Computed values

| compound | symmetry | system | theory | remark | result | measured |
|---|---|---|---|---|---|---|
| trivanadium pentoxide (V3O5) | P-1, No. 2 | - | r2SCAN+U | - | cell volume per atom 10.3 A^3/atom | V3O5 (C2/c): volume = 10.17 Å³/atom (diffraction) |
| TiAl2 | Cmmm, No. 65 | (010) surface plane | DFT (r2SCAN) | - | surface energy σ 1.70 J/m2 | - |
| Zr2ON2 | C2/m, No. 12 | (401) surface plane | DFT (r2SCAN) | - | surface energy σ 1.38 J/m2 | - |
| Sr4Bi2O | I4mm | - | r2SCAN+rVV10 | - | net spin moment 0.00 μB/atom | - |
| orthorhombic perovskite calcium zirconate | - | - | diffusion Monte Carlo on cohesion (with LDA's fixed nodes) | - | DMC cohesive energy 6.88 eV atom⁻¹ | - |
| HfVF6 | Fm-3m, No. 225 | - | r2SCAN+U | - | K0 83 GPa | - |
| GeSiTe3 | P-31m | (10-13) surface | r2SCAN+rVV10 | - | vacuum work function 4.92 eV | - |
| RbSbO2 | C2/c, No. 15 | (010) surface plane | DFT (r2SCAN) | - | valence band maximum below the vacuum level 3.74 eV | - |
| alpha-lanthanum metaborate | - | - | hybrid DFT (HSE06) | - | net spin moment 0.00 μB/atom | - |
| BiGaO3 | Pnma | no spin | r2SCAN+U | - | formation energy -1.72 eV atom⁻¹ | - |
| orthorhombic Ca3Mn2O7 | Cmc21, No. 36 | - | DFT (r2SCAN) | - | density 4.30 g/cm^3; E_hull (compound itself excluded from the hull) 2 meV/atom; crystal binding energy relative to isolated atoms 5.45 eV atom⁻¹ | - |
| Sr5(BO3)3Br | C2221, No. 20 | - | PBE0 | - | cell volume per atom 15.0 A^3/atom | volume = 14.71 Å³/atom (diffraction) |
| Mn4Co3 | I4/mmm, No. 139 | (001) surface plane | DFT (r2SCAN) | - | surface energy σ 1.85 J/m2 | - |
| Ti4MoC5 | R-3m | - | PBEsol+DMFT at 600 K with a fixed double counting | - | magnetic-ion character at the poorer band edge in DMFT, set to 0 if gapless or if a wide band determines the gap 0.00 % | - |
| MnFe3Si4 | R3, No. 146 | - | DFT (r2SCAN) | - | density 6.25 g/cm^3; E_hull (compound itself excluded from the hull) 26 meV/atom; crystal binding energy relative to isolated atoms 4.77 eV atom⁻¹; N(EF) 0.53 per eV per atom | - |
| α-Ga4GeO8 | C2/m | - | derived from r2SCAN and from the RPA on formation and cohesion (on r2SCAN's orbitals) | - | formation energy difference (RPA − DFT) -0.06 eV atom⁻¹ | - |
| Ca2MnF6 | P42/mnm, No. 136 | - | the RPA on the spins' coupling (on r2SCAN+U's orbitals) | too small to rank the orders | RPA energy difference ΔE = E(AFM) − E(FM) 0.0 meV per magnetic atom | - |
| Ni7Pd | Fm-3m, No. 225 | - | DFT (r2SCAN) | - | cell volume per atom 11.2 A^3/atom | - |
| rock-salt manganese(II) sulfide | - | (100) surface plane | DFT (r2SCAN) | - | surface energy σ 0.44 J/m2 | - |
| Ca3PI3 | I4132, No. 214 | - | DFT (r2SCAN) | - | cell volume per atom 33.9 A^3/atom | volume = 33.35 Å³/atom (diffraction) |
| monocalcium aluminate (CaAl2O4) | C2221, No. 20 | - | DFT (r2SCAN) | - | density 2.89 g/cm^3; E_hull (compound itself excluded from the hull) 90 meV/atom; crystal binding energy relative to isolated atoms 6.18 eV atom⁻¹ | CaAl2O4 (monoclinic, P21/c): density = 2.98 g/cm³ (298 K) |
| V5Sb4 | I4/m | - | DFT (r2SCAN) | - | cell volume per atom 20.5 A^3/atom | - |
| SrPdGe3 | I4mm, No. 107 | - | r2SCAN+rVV10 | - | net spin moment 0.00 μB/atom | - |
| In8BiAs7 | F-43m, No. 216 | - | r2SCAN+rVV10 | - | K0 56 GPa | - |